Calculated properties

[PBE] In3GaP2As2 (P3m1, #156): mean atomic volume = 27 Å3/atom
[r2SCAN] In3AlN4 (Pm, #6): mean atomic volume = 14 Å3/atom
[PET-OMat-S (machine-learned potential)] ZrWTe8 (P422, #89): mean atomic volume = 30 Å3/atom
[r2SCAN] ReMoO6 (P4/mmm, #123), at 2.5 GPa: mean atomic volume = 13 Å3/atom
[PET-OMat-S (machine-learned potential)] HfZr2CN2 (C2/m, #12), +1% biaxial strain in the (001) plane: mean atomic volume = 12 Å3/atom
[PET-OMat-S (machine-learned potential)] TaTiCo6 (P-6m2, #187): mean atomic volume = 12 Å3/atom
[LDA] Ti2SiGe (P-6m2, #187): mean atomic volume = 16 Å3/atom
[r2SCAN] HfTaV4N6 (P3m1, #156), -1.6% biaxial strain in the (10-10) plane: mean atomic volume = 9 Å3/atom
[MEAM (force field)] Fe3Co3Ni2 (Pmmm, #47), at 2 GPa: mean atomic volume = 11 Å3/atom
[EDIP (force field)] 8H-carborundum, -1.5% uniaxial strain along [0001]: mean atomic volume = 10 Å3/atom; vs experimental value: unstrained SiC (8-layer polytype, P63mc): volume 10.34 Å³/atom (diffraction)
[PBEsol] KRbY2Cd2As4 (Cm), -1.5% biaxial strain in the (001) plane: mean atomic volume = 26 Å3/atom
[PET-OMat-S (machine-learned potential)] Fe9Co5Ni2 (P4/mmm, #123), -3.6% uniaxial strain along [100]: mean atomic volume = 11 Å3/atom
[PBEsol] hafnium germanate (P-421m, #113), +2.4% biaxial strain in the (001) plane: mean atomic volume = 11 Å3/atom; vs experimental value: unstrained HfGeO4 (I41/a): volume 10.34 Å³/atom (diffraction)
[r2SCAN+rVV10] 1T-nickel ditelluride: mean atomic volume = 23 Å3/atom; vs experimental value: volume 22.94 Å³/atom (diffraction)
[LDA] CoSnH3 (Cmcm, #63): mean atomic volume = 9 Å3/atom
[SevenNet-l3i5 (machine-learned potential)] BaSrHfZrO6 (F-43m, #216), +1% biaxial strain in the (001) plane: mean atomic volume = 15 Å3/atom
[LDA] Pt3CoSi4 (P21/m), +1% biaxial strain in the (010) plane: mean atomic volume = 14 Å3/atom
[PBE] hexagonal nickel monoantimonide: mean atomic volume = 18 Å3/atom; vs experimental value: volume 17.22 Å³/atom (diffraction)
[PET-OMAD-S (machine-learned potential)] anatase TiO2 (I41/amd), -1% biaxial strain in the (110) plane: mean atomic volume = 11 Å3/atom; vs experimental value: unstrained TiO2 (I41/amd): volume 12.01 Å³/atom (diffraction)
[MACE-MPA-0 (machine-learned potential)] HfFeH2 (Cmmm, #65): mean atomic volume = 9 Å3/atom
[PBEsol] dizinc stannate (Pbam, #55), +0.5% biaxial strain in the (001) plane: mean atomic volume = 12 Å3/atom
[PET-OMat-S+D3(BJ) (machine-learned potential)] ZnSnO2 (P4mm): mean atomic volume = 17 Å3/atom
[SevenNet-l3i5 (machine-learned potential)] Ni2GeSi (Pmn21): mean atomic volume = 13 Å3/atom
[rVV10] MoSnS3Se (P3m1, #156): mean atomic volume = 22 Å3/atom
[r2SCAN+rVV10] YAgO3 (P63cm, #185): mean atomic volume = 14 Å3/atom
[r2SCAN] NbTaC2 (R-3m): mean atomic volume = 11 Å3/atom
[PBE+U] K2Bi2Cr2O7 (C2/m, #12): mean atomic volume = 21 Å3/atom
[PET-OMat-S+D3(BJ) (machine-learned potential)] CdHgZn2S4 (Cm, #8), -2.4% biaxial strain in the (010) plane: mean atomic volume = 22 Å3/atom
[rev-vdW-DF2] CdSnS2 (P4mm): mean atomic volume = 24 Å3/atom
[LDA] magnesium tin nitride (P3m1, #156): mean atomic volume = 14 Å3/atom
[r2SCAN] V4C3Si (P63/mmc, #194): mean atomic volume = 10 Å3/atom
[PBEsol] Hf2ZrAl (Pmm2, #25), -0.8% biaxial strain in the (010) plane: mean atomic volume = 20 Å3/atom